Simulation summary

MgCd2ZnO4 in Pm, No. 6 by PBEsol -> theoretical largest eigenvalue gap in the neighborhood of the Fermi level 0.473 eV, theoretical HOMO-LUMO gap 0.473 eV
gallium(III) antimonide-I by PET-OMat-S (machine-learned potential) -> volume per atom 30.0 Å3/atom
monoclinic digallium trisulfide in Cc, No. 9, (010) surface plane, t_film = 6.3 Å by PET-OMAD-S (machine-learned potential) -> E_surf 0.45 J m⁻²
PtNiSi2 in Pmn21, (100) surface, 7.0 Å film by PBEsol -> density of states within about 0.2 eV of the Fermi energy 0.433 states/eV per atom
wurtzite aluminium nitride in P6_3mc, No. 186, C-for-N substitution (C_N), doped with 12.5% carbon and biaxially strained by -0.5% in the (0001) plane by vdW-DF-cx -> largest local magnetic moment (spin contribution) 0.556 μB
2H-tungsten(IV) telluride in P6_3/mmc, No. 194, freestanding sheet, 1 ML by vdW-DF-cx -> theoretical lowest direct bandgap 1.189 eV
SnO2 (tin(IV) oxide) in P3_221, No. 154 by HSE06@PBE -> theoretical band gap 3.42 eV [experiment: SnO2 (rutile, P42/mnm): band gap = 3.8 eV (powder, UV-vis-NIR diffuse reflectance)]
thiospinel cobalt(II,III) sulfide, P-for-S substitution (P_S), 6.25% P-doped by r2SCAN -> length of lattice vector a 9.250 Å, mean dopant–neighbour distance over the 4 closest atoms 2.213 Å, volume change per atom -0.090 %
Fe2P-type Pt2Ge in P-62m, No. 189 by PET-OMat-S (machine-learned potential) -> formation energy from the elements -0.35 eV/atom
SnSi2Ge3N8 in Pm, No. 6 by PET-OMat-S (machine-learned potential) -> volume per atom 12.7 Å3/atom
SrGeMoO6 in P312, No. 149, (11-20) surface plane, t_film = 5.2 Å by PBE -> conduction band minimum below the vacuum level 4.95 eV
Ni2CuZn in Fm-3m, No. 225 by MACE-MPA-0 (machine-learned potential) -> formation energy from the elements -0.10 eV/atom
GeCo in Pm-3m by PET-OMat-S (machine-learned potential) -> volume per atom 12.5 Å3/atom
SrHfC3N6 in R3, No. 146, Ca-for-Sr substitution (Ca_Sr), 1 of 4 replaced by PBE (remark: doubtful: it includes the strain energy of another functional's geometry) -> ΔE_sub 0.23 eV
MoAl2 in Cmmm, No. 65, (010) surface plane, t_film = 6.1 Å by r2SCAN -> density of states within about 0.2 eV of the Fermi energy 0.687 states/eV per atom
theta-aluminum(III) oxide, (001) surface plane, t_film = 22.0 Å by PBE -> E_surf 1.45 J m⁻² [experiment: Al2O3 (phase not stated): mean surface energy = 0.905 J/m² (face)]